DFT results

When AgMn2InTe4 (I-42m, No. 121) is calculated with r2SCAN+SOC, the net magnetic moment μ is 0.00 Bohr magnetons per atom.
We ran HSE06 on ordered Zr0.5Ti0.5Si (P21/m, No. 11) and found that its average volume per atom is 16.1 A^3/atom.
When Cu2ZnSnS4 (P-42c, No. 112) is calculated with r2SCAN+SOC, the calculated Eg (direct) is 0.448 eV.
When TiTa2N (P4/nmm) (on the lattice of TiV2N) is calculated with r2SCAN, the ρph(300 K) in the ab plane is 12.01 μΩ-cm, the phonon-limited resistivity along the c axis at room temperature is 31.16 μΩ-cm, the electron-phonon interaction constant lambda is 0.403 and the electronic mean free path ℓ at room temperature is 7.274 nm.
When Cs2CdS2 (Ibam, No. 72) (biaxially strained by +1.6% in the (010) plane, cell otherwise fixed) is calculated with PBEsol, the energy relative to the unstrained structure is 2.624 meV atom⁻¹ and the mean in-plane stress (negative in compression) is 0.744 GPa.
When CaSe2 (Cmcm, No. 63) is calculated with HISS, the average volume per atom is 27.0 A^3/atom.
When CsInS2 (R-3m, No. 166) is calculated with HSE06 (remark: doubtful: it includes the strain energy of another functional's geometry), the formation energy from the elements is -0.93 eV/atom.
We ran PET-OMat-S (machine-learned potential) on Ag3Zn (I4/mmm, No. 139) and found that its average volume per atom is 17.1 A^3/atom.
When RbAuSe (Cmcm, No. 63) is calculated with PBEsol, the static dielectric constant κ is 8.8.
We ran LDA on K2PbSnBi2 (P3m1) (remark: without LO-TO splitting) and found that its top zone-centre optical mode is 154 1/cm.
We ran TPSS on Nb5WC3N3 (P3m1, No. 156) and found that its average volume per atom is 10.8 A^3/atom.
We ran LDA (VWN) on alpha-Co (P63/mmc, No. 194) ([1-100]–[0001] shear strain: +4.5%) and found that its density of states within about 0.2 eV of the Fermi energy is 0.900 states/eV per atom, its mean carrier speed at the Fermi energy is 3.347 10⁵ m/s, its spin polarisation of the electronic states near the Fermi level is -57.10 % and its largest atomic spin magnetic moment is 1.590 μ_B. Experimentally, unstrained Co (P63/mmc) has an ordered moment of 1.71 μB (powder, for Co).
We ran r2SCAN+D3(BJ) on Sb2AsS2 (C2/m, No. 12) (under 3 GPa pressure) and found that its average volume per atom is 22.7 A^3/atom. Experimentally, Sb2AsS2 (C2/m) at ambient pressure has a volume of 24.04 Å³/atom (diffraction).
When CdI2-type SiS2 (uniaxially strained by +2.25% along [11-20]) is calculated with r2SCAN+rVV10, the energy relative to the unstrained structure is 5.399 meV atom⁻¹ and the uniaxial stress (+ tensile, − compressive) is 4.150 GPa.
We ran DD-r2SCANH on ordered SnSe0.5S1.5 (R-3m, No. 166) and found that its calculated energy band gap is 1.95 eV.
When Cu4Sn (I4/m, No. 87) (biaxially strained by +1.6% in the (001) plane, cell otherwise fixed) is calculated with r2SCAN, the calculated energy band gap is 0.00 eV.
When KMg2Cd2P3 (R-3m, No. 166) is calculated with HSE06, the average volume per atom is 23.9 A^3/atom.
We ran r2SCAN on BaSnZnSb2 (Cmc21, No. 36) and found that its min. optical phonon freq. at Γ (imag. as negative) is 44.77 1/cm.
When Ca6S5Se (C2/m, No. 12) (under 8 GPa pressure) is calculated with PBEsol, the static dielectric constant κ is 10.3.
We ran HSE06+BSE on Cs2TeO3 (P321, No. 150) and found that its Eb^exc of the direct-exciton ground state is 1.690 eV, its energy of the first bright exciton is 3.467 eV and its n at 589 nm including e–h interaction is 1.856.
We ran PBEsol+DMFT on Sc2NiSb (Amm2) and found that its largest screened d-shell local moment in the paramagnetic phase is 0.052 μ_B, its maximum equal-time d-shell moment is 1.010 μ_B and its mass enhancement m*/m is 1.079.
We ran MACE-MPA-0 (machine-learned potential) on Nb7Au (P4/mmm, No. 123) (under 16 GPa pressure) and found that its min. optical phonon freq. at Γ (imag. as negative) is 114.1 1/cm.
When Lu2AlSi2 (Immm, No. 71) is calculated with r2SCAN+SOC, the average volume per atom is 18.8 A^3/atom. Measurements on it find a volume of 19.07 Å³/atom (diffraction).
When Nb3Se2Te4 (P3m1, No. 156) is calculated with r2SCAN+rVV10, the a-axis lattice constant is 3.601 Å, the unit cell dimension c is 21.05 Å, the ρ is 6.652 g/cc, the ⟨dNN⟩ is 2.736 Å, the d_min(Te–first shell) is 2.787 Å and the largest Te–ligand distance in the first coordination shell is 2.790 Å.